Simulation summary

1. MgLi$_2$GeTe$_4$ (I$\bar{4}$), -1% biaxial strain in the (001) plane: HSE06 calculated band gap 1.93 eV
2. Au$_2$NiSc$_3$ (P4/mmm): optB88-vdW volume per atom 18.3 Å³ per atom
3. 2H-SnS2 (P-3m1), -0.8% biaxial strain in the (10-10) plane: rVV10 (remark: without LO-TO splitting) highest-frequency Γ mode without LO–TO splitting 315 cm⁻¹ [expt.: unstrained SnS2 (P-3m1): highest zone-centre phonon 339 cm⁻¹ (single crystal, room-temperature far-infrared reflectivity)]
4. ordered CdS$_{0.25}$Se$_{0.5}$Te$_{0.25}$ (P4mm): r2SCAN C$_{33}$ 50.09 GPa, C$_{44}$ 24.55 GPa, Poisson's ratio (Voigt–Reuss–Hill average) 0.315, longitudinal sound speed in the polycrystalline material 3.571 km/s, transverse acoustic velocity v$_T$ in polycrystalline form 1.857 km/s, Debye temperature (elastic) 214.7 K
5. SnIn$_2$MgN$_4$ (I$\bar{4}$2m), on the lattice of MgGa2SnN4: HSE12s calculated direct gap E$_g$,dir 2.139 eV
6. ordered In$_{0.2}$Al$_{0.8}$P$_{0.4}$Sb$_{0.6}$ (R3m), on the lattice of InAl4P2As3: MGGAC (remark: doubtful: the gap is so narrow that the bands may be crossed or inverted) calculated direct gap E$_g$,dir 0.804 eV
7. ordered GaAs$_{0.6}$Sb$_{0.4}$ (R3m): r²SCAN+D3(BJ)+SOC calculated band gap 0.00 eV [expt.: GaAs0.6Sb0.4 (alloy, F-43m): band gap 0.95 eV (298 K, E0 transition; flash-evaporated films and bulk samples, optical measurement)]
8. ScNiAl (P63/mmc): r2SCAN theoretical density 4.560 g/cm^3, average nearest-neighbour interatomic distance 2.606 angstrom, length of lattice vector a 4.268 angstrom, c lattice constant 6.029 angstrom, mean distance between the aluminum site and the 10 closest atoms 2.774 angstrom
9. Cr$_3$V$_2$ (I4/mmm): MS0 density of states N(E) averaged over approximately E$_F$ ± 0.2 eV 0.658 states/eV per atom
10. YLaO$_3$ (P$\bar{3}$m1), at 2.5 GPa: PET-OMat-S (machine-learned potential) lattice thermal conductivity at 300 K, averaged over x, y and z 2.868 W m-1 K-1, phonon thermal conductivity perpendicular to the c-axis at 300 K 2.945 W m-1 K-1, κ$_L$,c(300 K) 2.714 W m-1 K-1, isotopically pure lattice thermal conductivity κ$_{pure}$ at 300 K, averaged over x, y and z 2.869 W m-1 K-1
11. CaZrSb (P4/nmm): PET-OMAD-S (machine-learned potential) frequency of the lowest Γ-point optical mode (negative values denote imaginary frequencies) 88.12 cm⁻¹
12. AlInMgO$_4$ (R3m): PBEsol volume per atom 11.2 Å³ per atom
13. ferroelectric TaLiO$_3$ (R3c), -1.5% uniaxial strain along [0001]: HSE06 calculated direct gap E$_g$,dir 4.954 eV [expt.: unstrained TaLiO3 (R3c): smallest direct gap 4.9 eV (298 K)]
14. In3AlP2As2 (C2): HSEsol+SOC volume per atom 24.9 Å³ per atom
15. Al$_6$Ni$_2$WNb$_3$ (R3m): PET-OMat-S (machine-learned potential) transverse acoustic velocity v$_T$ in polycrystalline form 3.927 km/s, Debye temperature (elastic) 527.8 K
16. PtCa$_2$SrBa (P4/mmm): PBEsol formation energy from the elements -0.39 eV per atom
17. RbGeH3 (R3m): r2SCAN (remark: without LO-TO splitting) highest-frequency Γ mode without LO–TO splitting 1720 cm⁻¹
18. SbAlPAs (R3m): SevenNet-l3i5 (machine-learned potential) (remark: without LO-TO splitting) highest-frequency Γ mode without LO–TO splitting 424 cm⁻¹
19. ordered CuIn$_{0.5}$Ga$_{0.5}$O$_2$ (C2/m): r2SCAN calculated direct gap E$_g$,dir 1.011 eV
20. Ga$_2$Zn$_2$Pt$_2$Sc (R$\bar{3}$m): r2SCAN density of states N(E) averaged over approximately E$_F$ ± 0.2 eV 0.350 states/eV per atom
21. TaNiCo4 (F-43m): PBEsol+DMFT maximum dynamically screened moment of a d shell in the paramagnetic state 0.475 μB, largest instantaneous d-shell magnetic moment 1.507 μB, quasiparticle mass enhancement factor m*/m$_b$ 1.828
22. cubic perovskite MoBaO$_3$, -3% uniaxial strain along [111], other dimensions held: SG4 (remark: without LO-TO splitting) highest-frequency Γ mode without LO–TO splitting 612 cm⁻¹
23. MnTl12 (Im-3): MGGAC density of states N(E) averaged over approximately E$_F$ ± 0.4 eV 0.485 states/eV per atom, spin polarization near E$_F$ -10.71 %, max. atomic spin moment m$_s$ 4.315 μB
24. GeS$_2$O$_8$ (C2/m): r²SCAN+rVV10 CBM effective mass 0.82 m_e